Calculated properties

Formula, Space group, System, Theory, Remark, Result, measured
monoclinic ordered Mo₀.₇₅W₀.₂₅O₃, "Cm, #8", -, HSEsol, -, "computed direct gap Eg,dir 2.918 eV", -
trigonal In₂Al₄As₅Sb, "P3m1, #156", +0.5% biaxial strain in the (0001) plane, HSE06, -, "computed direct gap Eg,dir 1.127 eV; directionally averaged hole effective mass (harmonic mean) 0.260 m_e; energy difference ΔE with respect to the unstrained lattice 0.555 meV/atom; mean biaxial stress (tension positive) 0.713 GPa", -
monoclinic Sr₂AlNbO₆ (strontium aluminum niobate), "C2/m, #12", on the lattice of Sr2TiNbO6, PBEsol, -, computed band gap Eg 2.99 eV, -
orthorhombic V₂CrC₂, "Cmc2₁, #36", -, TPSS, -, density of states within about 0.2 eV of the Fermi energy 0.661 states/eV per atom, -
trigonal Sn₂Pb₁₃Si, "P3m1, #156", -, PET-OMat-S (machine-learned potential), without LO-TO splitting, maximum zone-center phonon frequency (no LO-TO splitting) 234 cm⁻¹, -
Ni2Ge, P4/nmm, -2% biaxial strain in the (001) plane, MACE-MPA-0 (machine-learned potential), -, cell volume per atom 12.2 Å³ per atom, -
chalcostibite copper antimony disulfide, -, -, HSE06, -, cell volume per atom 21.0 Å³ per atom, volume 20.70 Å³/atom (diffraction)
monoclinic MgBeZn₄S₆, "Cm, #8", +2% uniaxial strain along [100], HSE06, -, "computed direct gap Eg,dir 3.776 eV; directionally averaged hole effective mass (harmonic mean) 0.597 m_e; energy difference ΔE with respect to the unstrained lattice 2.097 meV/atom; tension-positive uniaxial stress 1.839 GPa", -